r²SCAN+rVV10 predicts that AlLiNa₂F₆ in R3 has a magnetic moment per atom of 0.00 μB/atom.
r²SCAN predicts that CuNaO in Cmme has an effective hole mass m_h* along the direction of largest mass of 5.874 m0 and a vertical energy spacing from the valence band edge to the next band below of 0.59 eV.
Experimentally, AlSnO(BO3) (Pnma) has a band gap of 3.69 eV (powder, UV/Vis diffuse reflectance). HSE06 gives AlSnO(BO3) in Pnma a calculated smallest direct gap of 3.52 eV.
r²SCAN+D4 predicts that AlHgCuBr₆ in C2 has a ρ of 4.66 g/cm^3 and an energy relative to competing phases of 15 meV atom⁻¹.
Experimentally, Tl2O (R-3m) has a formation enthalpy of -42.24 kcal/mol. HSE06+D3 gives Tl₂O in R3̄m a heat of formation of -0.49 eV/atom.
DD-r²SCANH with spin-orbit coupling predicts that ZnLuLiN₂ in P3m1 has a calculated VBM–CBM gap of 3.00 eV.
r²SCAN predicts that Zn₄Mg₂Lu in I4/mmm has a ρ of 6.48 g/cm^3, an energy relative to competing phases of 55 meV atom⁻¹, an atomization energy per atom of 2.15 eV/atom and a N(E_F) of 0.30 per eV per atom.
r²SCAN, for the best-conducting or the mean polarisation gives Mo₆LiS₈ in R3̄ (remark: above a zero of ε1 at 0.89 eV that is too damped to count) an energy of the lowest-lying plasmon mode for the most conducting or the mean polarization of 22.26 eV.
phonons alone in r²SCAN, at 300 K gives Be₃Li₂Si in P6₃/mmc a r2SCAN electron mean free path at room temperature of 34.2 nm.
PBEsol gives Ba2Ru2B2H in P-4m2 a ρ of 5.75 g/cm^3 and a N(E_F) of 0.62 per eV per atom.
r²SCAN+rVV10 predicts that AgLiNa₂Te₂ in Ibam has a calculated VBM–CBM gap of 2.53 eV.
PBEsol predicts that NaLiPbO3 in C2/m has a cell volume per atom of 12.2 Å³/atom.
r²SCAN predicts that InLi₇ in Fm3̄m has a heat of formation of -0.14 eV/atom.
phonons alone in PBEsol, at 300 K predicts that Li₂H in P3̄m1 has an electron λ_mfp(300 K) of 13.0 nm.
linear response in PBEsol predicts that LaCuAl3 in I4mm has a λ_ep of 0.21.
r²SCAN gives AuYSi in P6₃/mmc a calculated VBM–CBM gap of 0.00 eV.
r²SCAN with independent particles and HSE06's gap gives As8O4 in I-42m an electronic contribution to the relative permittivity at the independent-particle level of 6.98, a spread of the absorption onset energy E_onset between polarisations of 0.38 eV, a maximum theoretical power conversion efficiency (PCE) of a solar absorber layer 500 nm thick of 19.5 % and a linear absorption coefficient at a wavelength of 589 nm of 1.98 per μm.
r²SCAN gives PtBaSi₃ in I4mm a r2SCAN electron-phonon resistivity at room temperature in the lowest-resistivity direction of 22.62 μΩ·cm, a resistivity anisotropy ρ_max/ρ_min (r2SCAN) of 1.73, a r2SCAN electron-phonon resistivity at 77 K in the Ziman approximation of 3.12 μΩ·cm, a temperature coefficient of the phonon-limited resistivity at room temperature in r2SCAN of 0.385 % per K, a Drude relaxation time at room temperature (r2SCAN) of 8.5 fs and a r2SCAN plasma frequency of 4.67 eV.
r²SCAN, averaged at 300 K predicts that GeMoAsTe₂ in P3̄m1 has an average hole effective mass of 2.02 m0.
r²SCAN+rVV10 gives SnCrO₂F in P4mm a calculated VBM–CBM gap of 1.44 eV.
r²SCAN+rVV10 gives ScSbCl₆ in R3 a ρ of 2.87 g/cm^3, an energy relative to competing phases of 39 meV atom⁻¹ and an atomization energy per atom of 3.63 eV/atom.
r²SCAN+rVV10 predicts that Bi₂AuCs₅ in R3̄m has a magnetic moment per atom of 0.00 μB/atom.
When SiO2 (P42/mnm) is measured, the volume is 7.75 Å³/atom (diffraction). HSE06 predicts that stishovite (SiO₂) has a cell volume per atom of 7.8 Å³/atom.
r²SCAN gives ZrBeZn in P63/mmc a calculated VBM–CBM gap of 0.00 eV.
PBEsol predicts that Bi₂PbTe₂ in P3̄m1 has a heat of formation of -0.22 eV/atom.
r²SCAN+rVV10 gives ScOs2Si2 in I4/mmm a magnetic moment per atom of 0.00 μB/atom.
r²SCAN predicts that NiTcLiSi in F4̄3m has a ρ of 6.97 g/cm^3, an atomization energy per atom of 4.58 eV/atom and a N(E_F) of 0.63 per eV per atom.
optB86b-vdW gives PbCaBr₄ in P2₁2₁2 a cell volume per atom of 34.2 Å³/atom.
LDA gives MoNb₂ZrN₄ in P6̄m2 a heat of formation of -1.37 eV/atom.
r²SCAN with independent particles and HSE06's gap, at 589 nm gives Mg₂P₂Se₆ in R3̄ a birefringence Δn at 589 nm for a photon energy below the direct gap of 0.441 and an index of refraction at λ = 589 nm (if hν is below the direct bandgap) of 2.59.
DD-r²SCANH with spin-orbit coupling gives Ga₂PbS₄ in I4 a DD-r²SCANH E_g(min. direct) − E_g(fundamental) of 0.16 eV.
r²SCAN+rVV10 predicts that Bi₃Ba in Pm3̄m has a magnetic moment per atom of 0.00 μB/atom.